1. rhombohedral AlCoO6Sc2 in R3: SevenNet-l3i5 (machine-learned potential) G_Hill 39.75 GPa, modulus of elasticity (Hill average) 110.3 GPa, stiffness matrix element C11 250.4 GPa, stiffness matrix element C12 172.6 GPa, stiffness matrix element C13 105.2 GPa, stiffness matrix element C33 222.5 GPa
2. orthorhombic ordered Ta0.5Nb0.5 in Pmm2: PET-OMat-S (machine-learned potential) G_Hill 19.20 GPa, modulus of elasticity (Hill average) 55.58 GPa, highest Gamma-point phonon wavenumber of the calculated cell 194.7 cm-1, total energy with respect to the Fd-3m-ordered phase -1.721 meV/atom, Poisson's ratio (Hill) 0.447, longitudinal sound velocity v_l (polycrystalline) 4.028 km/s
3. Ga4SbAs3 in P63mc, on the lattice of Ga4SbP3: PBEsol G_Hill 40.40 GPa, modulus of elasticity (Hill average) 106.2 GPa, stiffness matrix element C11 154.7 GPa, stiffness matrix element C12 72.57 GPa, stiffness matrix element C13 54.31 GPa
4. orthorhombic As3B6InN4 in Imm2: PET-OMat-S (machine-learned potential) G_Hill 109.3 GPa, modulus of elasticity (Hill average) 273.0 GPa, Poisson's ratio (Hill) 0.249, H_V (empirical estimate) 16.51 GPa, longitudinal sound velocity v_l (polycrystalline) 7.880 km/s, shear sound speed (polycrystalline) 4.558 km/s
5. tetragonal Co3Zn2 in P4/mmm: MACE-MPA-0 (machine-learned potential) G_Hill 59.19 GPa, modulus of elasticity (Hill average) 156.9 GPa, stiffness matrix element C11 246.1 GPa, stiffness matrix element C12 71.47 GPa, stiffness matrix element C13 135.9 GPa, stiffness matrix element C33 171.4 GPa
6. Ti2Ni4SnGa in P4/mmm: PET-OMat-S (machine-learned potential) G_Hill 38.08 GPa, modulus of elasticity (Hill average) 105.3 GPa, stiffness matrix element C11 202.2 GPa, stiffness matrix element C12 111.7 GPa, stiffness matrix element C13 134.1 GPa, stiffness matrix element C33 175.8 GPa
7. tetragonal MnPd6V in P4/mmm: MACE-MPA-0 (machine-learned potential) G_Hill 74.47 GPa, modulus of elasticity (Hill average) 193.6 GPa, stiffness matrix element C11 274.1 GPa, stiffness matrix element C12 79.99 GPa, stiffness matrix element C13 130.2 GPa, stiffness matrix element C33 221.6 GPa
8. orthorhombic AlBPSb in Fmm2: PET-OMat-S (machine-learned potential) G_Hill 50.04 GPa, modulus of elasticity (Hill average) 125.0 GPa, highest Gamma-point phonon wavenumber of the calculated cell 597.6 cm-1, total energy with respect to the P-4m2-ordered phase -15.05 meV/atom, Poisson's ratio (Hill) 0.249, H_V (empirical estimate) 7.556 GPa
9. orthorhombic ordered In0.2Al0.8Sb in Imm2: PET-OMat-S (machine-learned potential) G_Hill 25.32 GPa, modulus of elasticity (Hill average) 63.99 GPa, Poisson's ratio (Hill) 0.264, H_V (empirical estimate) 3.823 GPa, longitudinal sound velocity v_l (polycrystalline) 4.234 km/s, shear sound speed (polycrystalline) 2.398 km/s
10. Na4WO5 in I4: PBEsol G_Hill 27.64 GPa, modulus of elasticity (Hill average) 68.70 GPa, stiffness matrix element C11 79.72 GPa, stiffness matrix element C12 29.12 GPa, stiffness matrix element C13 37.39 GPa
11. hcp elemental tin in P6_3/mmc: MACE-MPA-0 (machine-learned potential) G_Hill 4.66 GPa, modulus of elasticity (Hill average) 13.53 GPa, E − E(I4/mmm) -4.46 meV/atom, Poisson's ratio (Hill) 0.452, longitudinal sound velocity v_l (polycrystalline) 2.732 km/s, shear sound speed (polycrystalline) 0.806 km/s; vs measured: Sn (I41/amd): Young's modulus = 44.3 GPa (298 K), Poisson's ratio = 0.36, longitudinal speed of sound = 3.32 km/s (293 K, isotropic solid), transverse speed of sound = 1.67 km/s (298 K); Sn (tetragonal, I41/amd): shear modulus = 20.38 GPa (polycrystal)
12. tetragonal As2AuCuSr4 in P4/mmm: MACE-MPA-0 (machine-learned potential) G_Hill 18.69 GPa, modulus of elasticity (Hill average) 47.37 GPa, stiffness matrix element C11 57.50 GPa, stiffness matrix element C12 28.97 GPa, stiffness matrix element C13 15.46 GPa, stiffness matrix element C33 70.52 GPa
13. tetragonal Ru4V5W in P4/mmm: PET-OMat-S (machine-learned potential) G_Hill 89.63 GPa, modulus of elasticity (Hill average) 238.1 GPa, stiffness matrix element C11 341.1 GPa, stiffness matrix element C12 180.2 GPa, stiffness matrix element C13 173.3 GPa, stiffness matrix element C33 346.6 GPa
14. rhombohedral O6SbY3 in R-3: PBEsol G_Hill 54.51 GPa, modulus of elasticity (Hill average) 145.1 GPa, stiffness matrix element C11 222.2 GPa, stiffness matrix element C12 91.36 GPa, stiffness matrix element C13 114.9 GPa
15. Sc2CrIr9 in P4/mmm: PET-OMat-S (machine-learned potential) G_Hill 138.6 GPa, modulus of elasticity (Hill average) 349.8 GPa, stiffness matrix element C11 372.5 GPa, stiffness matrix element C12 185.7 GPa, stiffness matrix element C13 176.4 GPa, stiffness matrix element C33 379.6 GPa
16. trigonal Cu3NiPt2 in P3m1: SevenNet-l3i5 (machine-learned potential) G_Hill 65.61 GPa, modulus of elasticity (Hill average) 178.6 GPa, stiffness matrix element C11 348.8 GPa, stiffness matrix element C12 210.9 GPa, stiffness matrix element C13 138.9 GPa, stiffness matrix element C33 287.4 GPa
17. monoclinic AsLa3S3 in P2_1/m: r2SCAN G_Hill 28.71 GPa, modulus of elasticity (Hill average) 74.72 GPa, Poisson's ratio (Hill) 0.301, longitudinal sound velocity v_l (polycrystalline) 4.596 km/s, shear sound speed (polycrystalline) 2.452 km/s
18. rhombohedral CN4Nb5 in R-3m: SevenNet-0 (machine-learned potential) G_Hill 59.69 GPa, modulus of elasticity (Hill average) 166.4 GPa, stiffness matrix element C11 338.4 GPa, stiffness matrix element C12 209.0 GPa, stiffness matrix element C13 233.2 GPa, stiffness matrix element C33 323.7 GPa
19. Mo3Mg in Pm-3n, on the lattice of Mo3Zn: HISS (remark: doubtful: the k-mesh, or the interpolation on it, may be too coarse) G_Hill 75.27 GPa, modulus of elasticity (Hill average) 206.3 GPa, stiffness matrix element C44 42.25 GPa
20. BaNbB4 in P6/mmm, on the lattice of CaNbB4: PET-OMat-S (machine-learned potential) G_Hill 165.7 GPa, modulus of elasticity (Hill average) 407.2 GPa, stiffness matrix element C11 434.8 GPa, stiffness matrix element C12 118.7 GPa, stiffness matrix element C13 154.7 GPa, stiffness matrix element C33 548.2 GPa
21. tetradymite-type Bi2SeTe2: optB88-vdW G_Hill 18.06 GPa, modulus of elasticity (Hill average) 45.21 GPa, stiffness matrix element C11 71.19 GPa, stiffness matrix element C12 18.69 GPa, stiffness matrix element C13 19.32 GPa
22. monoclinic Mo2Ta3W6 in C2/m: PET-OMat-S (machine-learned potential) G_Hill 99.94 GPa, modulus of elasticity (Hill average) 265.5 GPa, Poisson's ratio (Hill) 0.328, longitudinal sound velocity v_l (polycrystalline) 4.833 km/s, shear sound speed (polycrystalline) 2.443 km/s, elastic Debye temperature θ_D 319.9 K
23. NbCo3Ni2 in P4/mmm: MACE-MPA-0 (machine-learned potential) G_Hill 80.71 GPa, modulus of elasticity (Hill average) 213.7 GPa, stiffness matrix element C11 332.7 GPa, stiffness matrix element C12 103.1 GPa, stiffness matrix element C13 179.7 GPa, stiffness matrix element C33 230.1 GPa
24. In4GaP3As2 in Imm2: PET-OMat-S (machine-learned potential) G_Hill 30.89 GPa, modulus of elasticity (Hill average) 78.29 GPa, Poisson's ratio (Hill) 0.267, H_V (empirical estimate) 4.665 GPa, longitudinal sound velocity v_l (polycrystalline) 4.472 km/s, shear sound speed (polycrystalline) 2.521 km/s